First-principles data

Experiment gives TaPt2 (Cmcm) a volume of 15.90 Å³/atom (diffraction). We ran r2SCAN+SOC on orthorhombic TaPt2 (Immm, orthorhombic) and found that its average volume per atom is 16 Å³/atom.

When Rb2Ga2As2O (C2/m) is calculated with r2SCAN, the average volume per atom is 25 Å³/atom.

We ran PBEsol on rhombohedral Co2Ni3 (R-3m, rhombohedral) and found that its average volume per atom is 10 Å³/atom.

We ran PBEsol on orthorhombic BaSr5ZrO8 (Immm, orthorhombic) and found that its average volume per atom is 18 Å³/atom.

When rhombohedral Y2GaTe (R-3m, rhombohedral) is calculated with r2SCAN, the average volume per atom is 28 Å³/atom.

When trigonal LaGaN2 (P3121, trigonal) is calculated with PET-OMAD-S (machine-learned potential), the average volume per atom is 15 Å³/atom.

We ran r2SCAN on monoclinic Mg2La8Ag4ZnCu (P2/m, monoclinic) and found that its average volume per atom is 28 Å³/atom.

When tetragonal Ni4Cu3 (I4/mmm, tetragonal) is calculated with EAM (force field), the average volume per atom is 11 Å³/atom.